Sc5PdSi4 (P4/mmm); GGA-PBEsol; calculated density: 4.248 g/cm^3; mean NN distance: 2.822 Å; avg. 1NN shell distance (Si site): 2.950 Å
NpCl3 (P6_3/m, hexagonal), uniaxially strained by +0.5% along [0001]; GGA-PBEsol; average lateral strain: -0.208 %
C4H3BrN2 (P21/c); HSE06+D3(BJ); calculated bandgap: 4.58 eV
AgScSe2 (P3m1, trigonal); AM05; calculated smallest direct gap: 1.317 eV
CdCu2SiSe4 (Ama2, orthorhombic); GGA-PBEsol; Debye temperature from elastic wave velocities: 220.1 K
In3BP3As (Amm2, orthorhombic); mBJ; effective mass of electrons: 0.13 m₀
Nb3GaN (Cmcm), +1.6% biaxial strain in the (001) plane, other dimensions held; MACE-MPA-0 (machine-learned potential); ΔE vs. the undeformed cell: 9.590 meV per atom; mean biaxial stress (tension positive): 6.203 GPa
RhCoFe4 (F-43m, cubic); SevenNet-l3i5 (machine-learned potential); longitudinal wave velocity of the polycrystalline aggregate: 6.965 km/s; aggregate shear-wave velocity V_S: 3.068 km/s; Debye temperature from elastic wave velocities: 450.0 K
C4H8N2O2Se (P-1, triclinic), external pressure of 3 GPa; rVV10; directional harmonic mean hole mass ⟨1/m_h*⟩⁻¹: 2.614 m₀
Sc5MnPd4 (P4/mmm), no spin; LDA (remark: doubtful); total energy relative to the ferromagnetically initialized calculation: 31.66 meV per Mn atom
Ti2Mo2AgCu3 (P4mm); PET-OMat-S (machine-learned potential); volume per atom: 14.9 Å³ per atom
YMnPdGe2 (I-4m2); LDA (remark: doubtful: it includes the strain energy of another functional's geometry); E_f: -0.60 eV atom⁻¹
TiHfSiGe (P2_1/m, monoclinic), ε_biax = +0.8% in the (001) plane; CHGNet 0.3.0 (machine-learned potential); volume per atom: 16.8 Å³ per atom
Ca6Eu (R-3, rhombohedral); r²SCAN; D(E) averaged from about 0.2 eV below to about 0.2 eV above E_F: 1.154 states/eV per atom; spin polarization near E_F: 14.77 %; highest spin magnetic moment among all atomic sites: 7.368 μB
CuNb3 (Pm-3n, cubic); r2SCAN-L; D(E) averaged from about 0.2 eV below to about 0.2 eV above E_F: 1.403 states/eV per atom
TiZrSe2Te2 (P-3m1, trigonal); rev-vdW-DF2; E_f: -1.04 eV atom⁻¹
InCoPd2 (P4/mmm, tetragonal); PBEsol+DMFT; highest long-lived on-site d-electron moment in the paramagnetic (PM) phase: 1.902 μB; largest equal-time local magnetic moment of any d shell: 1.982 μB
HfNbCoSi2 (I-4m2); PBEsol+DMFT; highest long-lived on-site d-electron moment in the paramagnetic (PM) phase: 0.362 μB; largest equal-time local magnetic moment of any d shell: 1.750 μB; quasiparticle mass enhancement 1/Z: 1.263
LuSc3O6 (R-3); r²SCAN (remark: doubtful); directional harmonic mean hole mass ⟨1/m_h*⟩⁻¹: 1.280 m₀
PtRu2Sc3 (P4/mmm, tetragonal); MACE-MPA-0 (machine-learned potential); G_Hill: 66.82 GPa; Hill Young's modulus E_H: 174.2 GPa; c11: 260.9 GPa; c12: 90.07 GPa; c13: 90.33 GPa; c33: 266.6 GPa
SnAg2PbS4 (Imma, orthorhombic); vdW-DF-C09; calculated bandgap: 0.00 eV
C10H7I2NO3S (P-1, triclinic); SevenNet-0+D3(BJ) (machine-learned potential) (remark: doubtful: it relaxed to a cell whose proportions differ from the given one's by over 8%; without LO-TO splitting); top zone-centre optical mode: 2975 cm-1
AuSO4 (I-4, tetragonal); AM05; volume per atom: 13.7 Å³ per atom; vs experiment: AuSO4 (Pbca): volume 14.71 Å³/atom (diffraction)
GaAuK2F6 (C2/m, monoclinic); HSE12s; calculated smallest direct gap: 5.111 eV
In3Al2N4As (Imm2), +1.6% biaxial strain in the (001) plane; r²SCAN; D(E) averaged from about 0.2 eV below to about 0.2 eV above E_F: 0.079 states/eV per atom; ΔE vs. the undeformed cell: 3.617 meV per atom; mean biaxial stress (tension positive): 2.345 GPa
UCsO3Br (P2_1/m, monoclinic), under uniaxial strain of +3% in the [010] direction, other dimensions fixed; r²SCAN; minimum optical phonon frequency ω_min at the Γ point (imaginary modes negative): 25.70 cm-1; one-third of the trace of the high-frequency dielectric tensor: 3.360; polarization-averaged long-wavelength refractive index: 1.833
Al2Mg3SiO8 (Cm, monoclinic), ε_biax = +0.5% in the (010) plane; r²SCAN; effective mass of electrons: 0.38 m₀
Sn2Cd2STe3 (P4mm, tetragonal); PET-OMat-S (machine-learned potential); E_f: -0.31 eV atom⁻¹
WSI4 (P-1, triclinic); rev-vdW-DF2; effective mass of electrons: 1.66 m₀
Pt4Mo (R-3m, rhombohedral); WC; volume per atom: 15.1 Å³ per atom
Ti3Nb3Ir2 (Pmm2); HSE; D(E) averaged from about 0.2 eV below to about 0.2 eV above E_F: 0.599 states/eV per atom; G_Hill: 76.76 GPa; Hill Young's modulus E_H: 205.7 GPa; Poisson's ratio (Voigt–Reuss–Hill average): 0.340; longitudinal wave velocity of the polycrystalline aggregate: 5.529 km/s; aggregate shear-wave velocity V_S: 2.721 km/s
SnSrNa2Se4 (I-42m, tetragonal); HSE; calculated smallest direct gap: 2.931 eV